| formula | symmetry | method | result | expt. |
|---|---|---|---|---|
| Rb2AuBr | Cmcm | HSE06 | calculated minimum vertical gap between the valence and conduction bands 0.71 eV; calculated band-gap energy (incl. SOC) 0.74 eV; calculated lowest direct bandgap including spin-orbit interaction 0.74 eV | - |
| BaLa2ZnO5 | I4/mcm, No. 140 | HSE06 | calculated minimum vertical gap between the valence and conduction bands 4.93 eV; calculated band-gap energy (incl. SOC) 4.62 eV | optical gap 4.7 eV (roughly, from a Tauc plot for an indirect gap, at an unstated temperature, by diffuse reflectance, on a powder) |
| SrLaMnTaO6 | Pc | HSE06 | calculated minimum vertical gap between the valence and conduction bands 4.11 eV; calculated band-gap energy (incl. SOC) 4.07 eV | - |
| Ag(AsF6)F | Imma | HSE06 | calculated minimum vertical gap between the valence and conduction bands 3.03 eV | - |